Simulation summary

Q: What does GLLB-SC give for GeSi2O6 (space group C222) (+0.5% uniaxial strain along [001]) (remark: doubtful)?
A: The hole conductivity effective mass (directional harmonic mean) is 3.377 m_e.

Q: What does PBEsol give for lanthanum silver oxysulfide (space group P3m1)?
A: The lowest optical-branch frequency at the BZ center (negative for an imaginary mode) is 33.42 cm-1.

Task: estimate the LDA result for HfZrW4 (space group F-43m) (+4.5% biaxial strain in the (001) plane).
Answer: DOS within ~0.2 eV of E_F 0.497 states/eV per atom

Q: What does SCAN give for Ta (space group Im-3m) (+0.5% biaxial strain in the (001) plane)?
A: The DOS within ~0.2 eV of E_F is 1.299 states/eV per atom and the Fermi-surface average of v_F is 6.250 10⁵ m/s.

Q: What does r²SCAN give for hexagonal perovskite rubidium nickel trichloride?
A: The largest atomic spin magnetic moment is 1.597 μB.
Experimentally, it has an ordered moment of 1.3 μB (for Ni, at a low temperature, by neutron scattering).

Q: What does HSEsol give for orthorhombic perovskite strontium zirconium oxide (space group Pnma) (+0.75% uniaxial strain along [010])?
A: The computed bandgap energy is 5.29 eV.

Q: What does PBEsol give for Sr2ZrTiO6 (space group I4/m) (+5.4% shear strain between [100] and [001]) (remark: doubtful)?
A: The hole conductivity effective mass (directional harmonic mean) is 2.192 m_e.

Q: What does vdW-DF-C09 give for GaBP2 (space group P3m1)?
A: The bulk modulus K is 106 GPa.

Q: What does PET-OMat-S (machine-learned potential) give for SrZn2Si2 (space group P-3m1)?
A: The stiffness matrix element C11 is 73.41 GPa, the stiffness matrix element C12 is 33.42 GPa, the stiffness matrix element C13 is 40.37 GPa, the stiffness matrix element C33 is 82.11 GPa and the stiffness matrix element C44 is -112.7 GPa.

Q: What does PBEsol give for B1 gallium monoarsenide?
A: The DOS within ~0.2 eV of E_F is 0.546 states/eV per atom and the Fermi-surface average of v_F is 9.614 10⁵ m/s.

Task: estimate the rev-vdW-DF2 result for HO (space group P41212).
Answer: bulk modulus K 23 GPa
In the lab, it shows a bulk modulus of 13.6 GPa (solid).

Task: estimate the GFN1-xTB (tight binding) result for β-tin elemental silicon (space group I41/amd).
Answer: lowest optical-branch frequency at the BZ center (negative for an imaginary mode) 133.5 cm-1

Q: What does PBEsol give for MnFeNi (space group I4mm) (-1.5% biaxial strain in the (001) plane) (remark: doubtful)?
A: The volume is 10.3 Å^3/atom.

Task: estimate the HSE06 result for ScMg2Se3F (space group P-6m2) (+3% biaxial strain in the (0001) plane).
Answer: computed E_g (direct) 2.503 eV

Task: estimate the HSE06 result for Pb5STe4 (space group I4/mmm) (+1% biaxial strain in the (001) plane).
Answer: computed bandgap energy 0.79 eV

Q: What does r²SCAN give for a sheet of As4P3I3 (+4% biaxial strain in its plane) (remark: doubtful)?
A: The ionisation energy is 5.66 eV.